Calculated properties

Crystal  Space group  System  lab value  Method  Remark  Result
Al2GaN3  Immm, #71  external pressure of 2 GPa  -  PET-OMat-S+D3(BJ) (machine-learned potential)  -  average volume per atom 9 Å3/atom
Al5GaP5As  Cm, #8  -  -  HSE06  -  calculated E_gap 2.2 eV
BeCuAgSnTe4  I-4  -  -  r²SCAN  -  average volume per atom 29 Å3/atom
scheelite-type YAsO4  I41/a  -  YAsO4 (I41/amd): highest zone-centre phonon 888 cm⁻¹ (powder, Raman)  LDA  without LO-TO splitting  highest Γ-point phonon frequency 818 cm^-1
SrW2O6  C2/m  -1% biaxial strain in the (001) plane  -  PBEsol  without LO-TO splitting  highest Γ-point phonon frequency 768 cm^-1
Al2In3P3As2  R3m, #160  -  -  r²SCAN+D3(BJ)  -  average volume per atom 24 Å3/atom
B2NP  Pmn2_1, #31  -  -  LDA  -  bulk modulus K 238 GPa
Bi2TiZr3As2  P3m1, #156  -  -  r²SCAN  -  lowest optical-branch frequency at the BZ center (negative for an imaginary mode) 70.12 cm^-1